Within SOGGA, Sn<sub>2</sub>CuSr(001) surface (Cmcm) (slab thickness = 6.8 Å) is found to have a work function of 4.0 eV.
Within HSE06, ZrCa<sub>2</sub>O<sub>4</sub>(100) surface (Pbam) (slab thickness = 11.4 Å) is found to have a surface energy of 1.4 J/m2.
Within SevenNet-l3i5+D3(BJ) (machine-learned potential), GaIn<sub>3</sub>Se<sub>3</sub>S (Pm) is found to have a formation energy of -0.5 eV/atom.
Within r2SCAN, CdZnCu<sub>4</sub>Ge<sub>2</sub>Se<sub>8</sub> (Amm2) is found to have a formation energy of -0.4 eV/atom.
Within PBEsol, substitutional Se on the N site (Se<sub>N</sub>) (site 1 of 4) in Hf<sub>3</sub>N<sub>2</sub>O<sub>3</sub> (Cm) (sublattice concentration 1/8) is found to have a net spin moment of the cell of 1 μB and a largest spin moment on one atom of 0.119 μB.
Substitutional B on the Ga site (B<sub>Ga</sub>) in tetragonal GaAgS<sub>2</sub> (25% B doping) was studied in vdW-DF3-opt2, where its calculated widest gap near the Fermi level equals 1.222 eV and its calculated gap between filled and empty levels equals 1.222 eV. As measured, undoped GaAgS2 (I-42d) has a band gap of 2.73 eV.
Within vdW-DF-cx, the (11-20) surface of Zr2SbP (P63/mmc) (9.5 Å film) (remark: doubtful: it includes the strain energy of another functional's geometry) is found to have a surface energy of 1.9 J/m2.
CuO<sub>2</sub>Br(11-20) surface (R-3m) (slab thickness = 6.3 Å) was studied in r2SCAN, where its magnetic moment equals 0.3 μB/atom.
Within PBEsol, AlCuTi(11-20) surface (P-6m2) (slab thickness = 10.5 Å) is found to have a calculated band gap of 0.0 eV.
Ti8V3CrIr4 (Pm-3m) was studied in WC (remark: doubtful: it includes the strain energy of another functional's geometry), where its formation energy equals -0.5 eV/atom.
The (11-20) surface of Ta4AuSiC2 (P-6m2) (4.8 Å film) was studied in SOGGA, where its density of states within about 0.2 eV of the Fermi level equals 0.468 states/eV per atom.
Substitutional Si on the As site (Si<sub>As</sub>) (site 6 of 6) in AlBAs<sub>2</sub> (P1) (sublattice concentration 1/24) was studied in HSE06, where its calculated widest gap near the Fermi level equals 1.023 eV and its calculated gap between filled and empty levels equals 0.000 eV.
Within HSE06, Al<sub>8</sub>Mo<sub>2</sub>W(100) surface (C2/m) (slab thickness = 4.5 Å) is found to have a calculated band gap of 0.0 eV.
Substitutional Pb on the Li site (Pb<sub>Li</sub>) (site 2 of 3) in NbLi<sub>3</sub>O<sub>4</sub> (P2/c) (sublattice concentration 1/12) was studied in r2SCAN, where its calculated gap between filled and empty levels equals 0.841 eV.
HPbOI (C2/m) was studied in r²SCAN+rVV10, where its volume equals 21 Å³/atom. When HPbOI (Pnma) is measured, the volume is 21.56 Å³/atom (diffraction).
SbGaS<sub>2</sub>Te(010) surface (Cc) (slab thickness = 13.9 Å) was studied in HISS, where its ionization potential equals 5.9 eV.
Within r2SCAN, CuAcTeO<sub>6</sub>(11-20) surface (P312) (slab thickness = 7.8 Å) is found to have an electron affinity of 6.4 eV.
ReTl<sub>2</sub>Cl<sub>6</sub>(111) surface (Fm-3m) (slab thickness = 22.5 Å) was studied in HISS (remark: not the ground state), where its magnetic moment equals 0.3 μB/atom.
Within MACE-MPA-0+D3(BJ) (machine-learned potential), substitutional Cl on the Se site (Cl<sub>Se</sub>) (site 1 of 2) in CuBSe<sub>2</sub> (Pna2<sub>1</sub>) (sublattice concentration 1/16) is found to have a substitution energy of 0.2 eV.
Within PET-OMat-S (machine-learned potential), Ti<sub>2</sub>ZrN<sub>4</sub> (Cmcm) is found to have a volume of 11 Å³/atom.
TaNb2Mo9 (Immm) was studied in optB88-vdW, where its density of states within about 0.4 eV of the Fermi level equals 0.541 states/eV per atom.
Within HSE06, Sc<sub>2</sub>YN<sub>3</sub> (P4/nmm) is found to have a lattice constant a of 3.291 Å, a lattice constant c of 13.85 Å, a density of 4.888 g/cm³, a mean distance to the nearest neighbour of 2.238 Å and a shortest distance between two atoms of 2.192 Å.
BeLiAs(11-20) surface (P6<sub>3</sub>mc) (slab thickness = 7.7 Å) was studied in HSE06, where its mean distance to the nearest neighbour equals 2.296 Å, its distance between the film's outermost nuclei equals 5.954 Å and its shortest distance between two atoms equals 2.192 Å.
Substitutional Cd on the Al site (Cd<sub>Al</sub>) in AlBiO<sub>3</sub> (P4mm) (sublattice concentration 1/8) was studied in LDA (remark: doubtful: the moment doesn't fit the electron count, so bands are partly filled on this k-mesh), where its net spin moment of the cell equals 0.501 μB and its largest spin moment on one atom equals 0.054 μB.
Within HISS, Ag<sub>2</sub>MgBa<sub>3</sub>(110) surface (P4/mmm) (slab thickness = 11.4 Å) is found to have a calculated band gap of 0.0 eV.
Mo<sub>2</sub>HfS<sub>6</sub> (P-31m) was studied in MN12-SX, where its calculated band gap equals 0.0 eV.
Within vdW-DF3-opt1, Cu<sub>6</sub>CaSi<sub>2</sub> (P4/mmm) is found to have a density of states within about 0.4 eV of the Fermi level of 0.295 states/eV per atom.
Within r2SCAN, CuCo<sub>2</sub>Sc<sub>4</sub>(10-11) surface (R-3m) (slab thickness = 11.2 Å) is found to have a surface energy of 1.7 J/m2.
Substitutional S on the O site (S<sub>O</sub>) (site 1 of 2) in BaO<sub>2</sub> (Cmce) (sublattice concentration 1/16) was studied in r2SCAN, where its lattice constant a equals 13.70 Å, its lattice constant b equals 8.133 Å, its lattice constant c equals 7.954 Å, its mean distance from the doped site to its nearest neighbour equals 1.690 Å and its change in volume per atom equals 4.476 %.
Within GAM, the (010) surface of Sc2CoSiGe (C2/m) (5.9 Å film) is found to have a density of states within about 0.2 eV of the Fermi level of 0.926 states/eV per atom.
Within r2SCAN, substitutional Na on the Hf site (Na<sub>Hf</sub>) in 1T-HfTe<sub>2</sub> (P-3m1) (sublattice concentration 1/9) is found to have a density of states within about 0.4 eV of the Fermi level of 0.319 states/eV per atom.
Within HSE06, Sn<sub>2</sub>Pd<sub>2</sub>Y (P4/nmm) (remark: doubtful: it includes the strain energy of another functional's geometry) is found to have a formation energy of -0.9 eV/atom.